Simulation summary

## Hf2CoPd2Si4 (Imm2)
DFT-PBE results
DOS within ~0.2 eV of EF: 0.517 states/eV per atom

## Pt2ZnAg (P4/mmm, No. 123), -3% biaxial strain parallel to (001), zero out-of-plane strain
rSCAN results
remark: doubtful
⟨vF⟩: 6.079 10⁵ m/s

## Na3Fe3PdO8 (R-3m, No. 166)
DFT-PBE results
remark: not the ground state; doubtful: the cells may be in different spin or electronic states, so their differences needn't come from the stated change
mean atomic volume: 12 Å3/atom

## ordered W0.5Mo0.5O3 (Pmm2, No. 25), uniaxial strain ∥ [100]: +1.5%
DFT-PBE results
calculated band-gap energy: 0.2 eV

## NaSb (P4/mmm, No. 123), under biaxial strain of +1% in the (001) plane
PET-OMat-S (machine-learned potential) results
mean atomic volume: 27 Å3/atom
experimental value: unstrained NaSb (P21/c): volume 29.80 Å³/atom (diffraction)

## NbMoS4 (P-3m1), -0.8% biaxial strain in the (0001) plane
PBE+D3(BJ) results
remark: doubtful: the average over energy may be far from the value at the Fermi level itself, and can even change the other way
DOS within ~0.4 eV of EF: 0.349 states/eV per atom

## Zr3TaTi4Si8 (Pmm2, No. 25)
DFT-PBE results
calculated density: 5.619 g cm⁻³
mean NN distance: 2.644 Å
lattice constant a: 3.739 Å
unit-cell edge length b: 7.642 Å
c: 9.007 Å
mean Ta-site bond distance (CN = 12): 2.827 Å

## Zn2PCl (P3m1, No. 156), under biaxial strain of +3% in the (0001) plane
DFT-HSE06 results
calculated band-gap energy: 0.5 eV